{"compound": "LaBi3S6", "space_group": "Pmn21", "method": "r2SCAN+rVV10", "remark": "without LO-TO splitting", "top zone-centre optical mode [cm-1]": 313}
{"compound": "scheelite SrWO4", "space_group": "I41/a", "lab value": "highest zone-centre phonon = 921 cm⁻¹ (room-temperature Raman scattering)", "method": "r²SCAN", "remark": "without LO-TO splitting", "top zone-centre optical mode [cm-1]": 933}
{"compound": "NaTlIn2Se4", "space_group": "I422", "method": "r2SCAN+rVV10", "remark": "without LO-TO splitting", "top zone-centre optical mode [cm-1]": 238}
{"compound": "Ba2B3S6Cl", "space_group": "R32", "method": "HSE", "remark": "without LO-TO splitting", "top zone-centre optical mode [cm-1]": 956}
{"compound": "lithia", "space_group": "Fm-3m", "lab value": "highest zone-centre phonon = 520 cm⁻¹ (antifluorite, powder, Raman spectroscopy)", "method": "GGA-PBEsol", "remark": "without LO-TO splitting", "top zone-centre optical mode [cm-1]": 535}
{"compound": "Bi2CdS4", "space_group": "Fd-3m", "method": "GGA-PBEsol", "remark": "without LO-TO splitting", "top zone-centre optical mode [cm-1]": 315}
{"compound": "CdIr2Te4", "space_group": "Fd-3m", "method": "r2SCAN+rVV10", "remark": "without LO-TO splitting", "top zone-centre optical mode [cm-1]": 201}
{"compound": "KCuThSe3", "space_group": "Cmcm", "method": "r²SCAN", "remark": "without LO-TO splitting", "top zone-centre optical mode [cm-1]": 203}